Simulation summary

According to SCAN, orthorhombic TiNiSi in Pnma (remark: doubtful: it includes the strain energy of another functional's geometry) has a formation enthalpy of -0.89 eV/atom.
According to PET-OMAD-S (machine-learned potential), GaCuS2 in P3m1, trigonal has a formation enthalpy of -0.52 eV/atom.
At the DFT-LDA level, LiNaTe in P4/nmm, tetragonal shows a formation enthalpy of -1.05 eV/atom.
At the DFT (PBE) level, Cs3As5O9 in P31m shows a formation enthalpy of -1.44 eV/atom.
According to PET-OMat-S (machine-learned potential), In2Co3Mn3 in P-4m2, tetragonal has a formation enthalpy of 0.16 eV/atom.
At the rev-vdW-DF2 level, GeSb2Te4 in R-3m, rhombohedral shows a formation enthalpy of -0.01 eV/atom. In experiments on GeSb2Te4 (R-3m), the formation enthalpy is -79.14 kJ/mol, or -0.1172 eV/atom (layered tetradymite-like, 298 K, silver-saturated, extrapolated from 455-505 K, EMF of galvanic cells).
According to RPBE, Pd3Pt3GeSi2 in P-62m, hexagonal (remark: doubtful: it includes the strain energy of another functional's geometry) has a formation enthalpy of -0.57 eV/atom.
According to MACE-MPA-0 (machine-learned potential), LaTiNS2 in I212121 has a formation enthalpy of -1.62 eV/atom.
According to DFT (PBEsol), PbCdS2 in P4/mmm has a formation enthalpy of -0.48 eV/atom.
At the PBE+D3(BJ) level, 4H-SiC in P63mc (started as P63mc (form 1)) (remark: doubtful: it includes the strain energy of another functional's geometry) shows a formation enthalpy of -0.32 eV/atom. In the lab, it shows a formation enthalpy of -66.6 kJ/mol (4H).
According to PBE+U, Ni4FeCdO8 in F-43m, cubic has a formation enthalpy of -1.19 eV/atom.
According to AM05, Zr2LaNaO6 in Fm-3m, cubic has a formation enthalpy of -3.13 eV/atom.
According to r2SCAN meta-GGA, NbScBa2Se6 in Fm-3m, cubic has a formation enthalpy of -1.69 eV/atom.
At the DFT (PBE) level, Al3NiCoRu in P4mm, tetragonal shows a formation enthalpy of -0.65 eV/atom.
At the DFT-LDA level, L12 AuCu3 in Pm-3m, cubic shows a formation enthalpy of -0.04 eV/atom. When it is measured, the formation enthalpy is -28.45 kJ/mol (quoted from Orr).
According to SCAN, HfRu2IrO8 in Pmmm (remark: doubtful: it includes the strain energy of another functional's geometry) has a formation enthalpy of -1.75 eV/atom.
According to PBE+U, ScNi2O4 in P-1 has a formation enthalpy of -1.91 eV/atom.
According to DFT (PBE), GeSnO3 in Amm2 has a formation enthalpy of -1.23 eV/atom.
According to r2SCAN meta-GGA, ZrHfBa2O6 in P4/mmm, tetragonal has a formation enthalpy of -3.63 eV/atom.
At the DFT (PBEsol) level, HfWO4 in Pc shows a formation enthalpy of -2.58 eV/atom.
According to rev-vdW-DF2, Pb8C7Ge in P3m1 has a formation enthalpy of 1.36 eV/atom.
According to DFT (PBE), Re4S2SeTe5 in Pm, monoclinic (remark: doubtful: it includes the strain energy of another functional's geometry) has a formation enthalpy of -0.03 eV/atom.
At the MACE-MPA-0 (machine-learned potential) level, Mg2GeO4 in P-3m1, trigonal shows a formation enthalpy of -2.43 eV/atom.
According to DFT (PBE), PdNiMn2 in P4/mmm, tetragonal has a formation enthalpy of -0.15 eV/atom.
According to rev-vdW-DF2, ZrMoCN in P3m1 has a formation enthalpy of -0.55 eV/atom.
According to DFT (PBEsol), Al2InNAs2 in Imm2, orthorhombic has a formation enthalpy of -0.29 eV/atom.
At the r2SCAN meta-GGA level, Ba2PbWO6 in I4/m (remark: doubtful: it includes the strain energy of another functional's geometry) shows a formation enthalpy of -2.53 eV/atom.
At the DFT-LDA level, Ga2SnO4 in Ama2, orthorhombic (remark: doubtful: it includes the strain energy of another functional's geometry) shows a formation enthalpy of -1.85 eV/atom.
At the TPSS level, spinel Ga2CdO4 (remark: doubtful: it includes the strain energy of another functional's geometry) shows a formation enthalpy of -1.70 eV/atom. When it is measured, the formation enthalpy is -2.0064 eV/atom (298 K).
According to PBE+U, Ga2Pt2Gd in P4/nmm, tetragonal has a formation enthalpy of -0.93 eV/atom.
At the DFT (PBE) level, Mo5TiN6 in C2/m, monoclinic shows a formation enthalpy of -0.66 eV/atom.
According to LAK, FeBi2ScO6 in R3, rhombohedral (remark: doubtful: it includes the strain energy of another functional's geometry) has a formation enthalpy of -2.08 eV/atom.